Simulation summary

Q: What does PBE give for the (110) facet of KCsTe3 (space group Cmc21) (20.8 Å thin film)?
A: The electron affinity is 3.71 eV.

Task: estimate the WC result for an atomically thin sheet of ScSb3Se2Te4 (remark: doubtful).
Answer: electron affinity 4.13 eV

Q: What does LDA give for a sheet of CdHfCl6 (space group R3) (1 layer)?
A: The electron affinity is 4.62 eV.

Q: What does PBE give for the (110) surface of GeSiO4 (space group C2221) (10.0 Å film)?
A: The electron affinity is 4.56 eV.

Q: What does PBE give for the (010) facet of orthorhombic PbF2 (7.8 Å thin film)?
A: The electron affinity is 2.33 eV.

Task: estimate the PBE+D3(BJ) result for the (100) facet of theta-Al2O3 (5.8 Å thin film).
Answer: electron affinity 2.76 eV
In the lab, Al2O3 (phase not stated) shows an electron affinity of 1.92 eV.

Q: What does PBE+D3 give for the (100) facet of AlGa2PAs2 (space group I-4m2) (7.9 Å thin film)?
A: The electron affinity is 4.12 eV.

Task: estimate the HSE06@PBE result for the (11-20) facet of BiCsF6 (space group R-3) (4.1 Å thin film).
Answer: electron affinity 5.92 eV

Q: What does HSE06@PBE give for the (010) facet of alumotantite (TaAlO4) (16.9 Å thin film)?
A: The electron affinity is 3.08 eV.

Q: What does r2SCAN give for the (010) facet of SnGeSb2Te5 (space group Cm) (6.2 Å thin film)?
A: The electron affinity is 3.67 eV.

Task: estimate the PBE result for an atomically thin sheet of SnGeS2.
Answer: electron affinity 3.88 eV

Task: estimate the revTPSS result for a sheet of β-InSe (space group P63/mmc) (2 layers).
Answer: electron affinity 4.53 eV
In experiments on InSe (layered, R3m), the electron affinity is 4.45 eV (few layers).

Q: What does PBE0@PBE give for a sheet of BN (space group Fmm2) (1 layer)?
A: The electron affinity is 0.69 eV.
When BN (cubic, F-43m) is measured, the electron affinity is -0.3 eV.

Q: What does r2SCAN give for an atomically thin sheet of alpha-GeSe (layer count 3)?
A: The electron affinity is 3.61 eV.
Measurements on GeSe (Pnma) find an electron affinity of 4.27 eV (ionisation energy less the band gap).

Q: What does PBE+D3(BJ) give for the (11-20) facet of ilmenite-type KSbO3 (5.5 Å thin film)?
A: The electron affinity is 3.58 eV.

Task: estimate the r2SCAN result for the (11-20) facet of In2NAs (space group R3m) (5.8 Å thin film).
Answer: electron affinity 4.57 eV

Q: What does PBEsol give for the (010) facet of SnGe3Te4 (space group Cm) (6.3 Å thin film)?
A: The electron affinity is 4.33 eV.

Task: estimate the PBE+D3(BJ) result for an atomically thin sheet of MoWSe4 (space group C2/m) (number of layers: 1).
Answer: electron affinity 3.66 eV

Task: estimate the PBE result for the (10-10) facet of Mg3SeTe2 (space group P63mc) (11.7 Å thin film).
Answer: electron affinity 3.53 eV

Task: estimate the PBEsol result for the (101) facet of Hf2N2O (space group I4/mmm) (11.2 Å thin film).
Answer: electron affinity 2.69 eV

Task: estimate the BLYP result for the (11-20) surface of NaNbO3 (space group R3c) (11.0 Å film).
Answer: electron affinity 3.60 eV

Q: What does PBE+D3(BJ) give for a sheet of HfZr2Se6 (space group C2/m) (2 layers)?
A: The electron affinity is 5.17 eV.

Task: estimate the PBE result for an atomically thin sheet of Zr2Hf2S4TeSe3.
Answer: electron affinity 5.17 eV

Task: estimate the PBE result for the (010) facet of TiHfO4 (space group P21/m) (7.7 Å thin film).
Answer: electron affinity 3.51 eV